| crystal | space group | system | functional | remark | highest-frequency Γ mode without LO–TO splitting [cm^-1] | experimental value |
|---|---|---|---|---|---|---|
| ordered AlAs₀.₅P₀.₂₅Sb₀.₂₅ | #82 | - | PET-OMAD-S+D3(BJ) (machine-learned potential) | without LO-TO splitting | 404 | - |
| La2YSn | P4/mmm | - | PBEsol | without LO-TO splitting | 154 | - |
| Fe₄PtNi | #65 | - | HSE06 | without LO-TO splitting | 281 | - |
| Sc2AuZnSi2 | P-6m2 | - | SevenNet-0 (machine-learned potential) | without LO-TO splitting | 329 | - |
| ZrGeO4 | I41/a | -1.5% biaxial strain in the (001) plane | rigid-ion Morse (force field) | without LO-TO splitting | 940 | unstrained ZrGeO4 (I41/a): highest zone-centre phonon 802 cm⁻¹ (powder, Raman spectroscopy) |
| AgLiHgSiSe4 | I-4 | - | SevenNet-l3i5 (machine-learned potential) | without LO-TO splitting | 397 | - |
| CrMn₂Ru | #225 | - | r2SCAN | without LO-TO splitting | 269 | - |
| YCuAl₅ | #123 | - | PBEsol | without LO-TO splitting | 337 | - |
| WTiSi₂ | #11 | - | PET-OMat-S (machine-learned potential) | without LO-TO splitting | 433 | - |
| MgVO₃ | #63 | +1.6% biaxial strain in the (100) plane, other dimensions held | PET-OMat-S (machine-learned potential) | without LO-TO splitting | 920 | - |
| Sr3Sc2O6 | I4/mmm | +2.4% biaxial strain in the (001) plane | PBEsol | without LO-TO splitting | 690 | - |
| tetragonal perovskite SrRuO₃ | #140 | -1% uniaxial strain along [001] | MACE-MPA-0 (machine-learned potential) | without LO-TO splitting | 611 | - |
| YPd4Ag | F-43m | - | PET-OMat-S (machine-learned potential) | without LO-TO splitting | 283 | - |
| ordered In₀.₅Ga₀.₅S₀.₅Te₀.₅ | #164 | -1.5% biaxial strain in the (0001) plane, other dimensions held | rVV10 | without LO-TO splitting | 259 | - |
| ordered BeZnS₁.₅Te₀.₅ | #38 | at 4 GPa | r2SCAN | without LO-TO splitting | 581 | - |
| Be₃Hg₃S₄Se₂ | #156 | - | PBEsol | without LO-TO splitting | 617 | - |
| BaPdZn₂In | #44 | at 2 GPa | PET-MAD-S 1.6 (machine-learned potential) | without LO-TO splitting | 185 | - |
| ordered K₂S₀.₅Se₀.₅ | #166 | - | PET-OMAD-S (machine-learned potential) | without LO-TO splitting | 171 | - |
| WMoIrAl | #216 | - | PBEsol | without LO-TO splitting | 314 | - |
| Ca₆SnSe₂S₆ | #225 | - | PBEsol | without LO-TO splitting | 295 | - |
| CaAsH | #11 | on the lattice of SrAsH | HSE06 | without LO-TO splitting | 2006 | - |
| Ti₄CuZn | #123 | - | PBEsol | without LO-TO splitting | 287 | - |
| CsMgInBr₂Cl₄ | #5 | - | PBEsol | without LO-TO splitting | 299 | - |
| CsSbSTe | R3m | - | HSE06 | without LO-TO splitting | 212 | - |